Computed values

With GGA-PBEsol, we obtain for TiNiSi4 (space group R-3m) (+0.5% uniaxial strain along [11-20]) a DOS within ~0.2 eV of E_F of 0.343 states/eV per atom, a ΔE vs. the undeformed cell of 0.184 meV per atom and a uniaxial tensile stress (negative in compression) of 0.778 GPa.
With GGA-PBEsol, we obtain for EuPdCdHg (space group F-43m) (at the lattice parameters of EuPdCdZn) a net spin moment of 1.72 Bohr magnetons per atom.
With PET-OMat-S (machine-learned potential), we obtain for GaP (remark: without LO-TO splitting) a highest phonon wavenumber at q = 0 (without LO–TO splitting) of 345 cm^-1. Experiment gives it a highest zone-centre phonon of 364.2 cm⁻¹ (far-infrared ellipsometry).
With PET-MAD-S 1.6 (machine-learned potential), we obtain for TaNbO5 (space group I4mm) an atomic volume of 18.8 Å³ per atom.